## trigonal Ge5Si (#156)
DFT-r2SCAN results
calculated min. direct gap: 0.661 eV

## cubic ordered AlP0.25As0.75 (#215), +2% uniaxial strain along [001], other dimensions held
HSE06@PBE results
calculated min. direct gap: 1.966 eV

## monoclinic Ga3LuO6 (#8)
HSE06@PBE results
calculated min. direct gap: 4.073 eV

## ordered Ga2Se1.5Te1.5, two-dimensional (2D) nanosheet
DFT-HSE06 results
calculated min. direct gap: 1.339 eV

## monoclinic HfSi2N4 (#9), at 4 GPa
HSE06@PBE results
calculated min. direct gap: 3.370 eV

## trigonal TiCaO2Se (#156)
DFT-HSE06 results
calculated min. direct gap: 2.281 eV

## SnF2Br2 (Cmmm), +2.4% biaxial strain in the (010) plane, other dimensions held
rVV10 results
calculated min. direct gap: 0.933 eV

## InS (C2/m)
HSE06@PBE results
calculated min. direct gap: 2.103 eV
lab value: InS (orthorhombic, Pnnm): smallest direct gap 2.58 eV (single crystal, 10 K, optical absorption)

## ZnO (F-43m)
DFT (LDA) results
calculated min. direct gap: 0.686 eV
lab value: band gap 3.27 eV (zinc blende)

## 4H-SnSe2 (#186)
DFT-HSE06 results
calculated min. direct gap: 1.109 eV
lab value: SnSe2 (CdI2 type (C6), P-3m1): smallest direct gap 1.62 eV (direct transition, optical absorption)

## cubic SrF2 (#225)
GW (G0W0 from PBE) results
calculated min. direct gap: 10.34 eV

## Bi3SbTe6, two-dimensional (2D) nanosheet, +0.5% uniaxial strain along a shortest lattice vector
DFT-PBEsol results
calculated min. direct gap: 1.081 eV

## trigonal ordered Mg0.25Cd0.25Zn0.5S (#156), -1.5% uniaxial strain along [11-20]
PBE0@PBE results
calculated min. direct gap: 3.274 eV

## monoclinic Ta2ScLuO8 (#5), -3% biaxial strain in the (001) plane
PBE0 results
calculated min. direct gap: 6.212 eV

## trigonal HgCd2S2Se (#156), +1.6% biaxial strain in the (0001) plane
HSE06@PBE results
calculated min. direct gap: 0.950 eV

## rock-salt SrO
revPBE+D3(BJ) results
calculated min. direct gap: 3.510 eV
lab value: smallest direct gap 5.79 eV (NaCl structure, 2 K, at X)

## zinc-blende InP (#216)
HSE06@PBE results
calculated min. direct gap: 1.057 eV
lab value: band gap 1.34 eV (298 K)

## tetragonal Ba3GeO5 (#140), +1.5% biaxial strain in the (001) plane
HSE06@PBE results
calculated min. direct gap: 4.371 eV

## diamond (C), +3.6% biaxial strain in the (001) plane
SCC-DFTB (tight binding) results
calculated min. direct gap: 5.506 eV
lab value: unstrained C (diamond, Fd-3m): smallest direct gap 7.12 eV (natural diamond, onset of direct absorption, optical absorption)

## monoclinic Ga2O3, +4.5% biaxial strain in the (001) plane, other dimensions held
PBE0@PBE results
calculated min. direct gap: 3.846 eV
lab value: unstrained Ga2O3 (β, C2/m): smallest direct gap 4.9 eV (ARPES)

## InB5N6 (P-62m), at 4 GPa
HSE06@PBE results
calculated min. direct gap: 3.184 eV

## cubic ordered Al0.125In0.125Ga0.75Sb (#216), at 2 GPa
r²SCAN+D4 results
calculated min. direct gap: 0.554 eV

## tetragonal SnSrO2 (#99)
DFT (LDA) results
calculated min. direct gap: 1.321 eV

## orthorhombic AlIn2N3 (#44)
PBE0@PBE results
calculated min. direct gap: 2.174 eV

## MoTe2, two-dimensional (2D) nanosheet, +4% biaxial strain in its plane
DFT-HSE06 results
calculated min. direct gap: 1.417 eV

## zinc-blende GaP (F-43m)
DFT-PBE results
calculated min. direct gap: 1.586 eV
lab value: smallest direct gap 2.76 eV (E0 transition)

## cubic AlLaO3 (#221), at 6 GPa
DFT-HSE06 results
calculated min. direct gap: 5.104 eV
lab value: AlLaO3 (perovskite, R-3c) at ambient pressure: band gap 5.6 eV

## MgCdZn2O4 (Pmm2), -2% biaxial strain in the (100) plane
HSE06@PBE results
calculated min. direct gap: 2.493 eV

## monoclinic La2SrP2Cl2 (#9), +0.5% biaxial strain in the (001) plane
HSE06@PBE results
calculated min. direct gap: 1.918 eV

## tetragonal GaMg6LiO8 (#123)
r²SCAN+rVV10 results
calculated min. direct gap: 3.490 eV

## Pb3HfTi2O9 (P4/mmm)
B3LYP results
calculated min. direct gap: 3.250 eV

## 6H-SiC (P63mc), +0.8% biaxial strain in the (0001) plane
PBE+D3(BJ) results
calculated min. direct gap: 3.140 eV
lab value: unstrained SiC (cubic, F-43m): smallest direct gap 6.0 eV (300 K)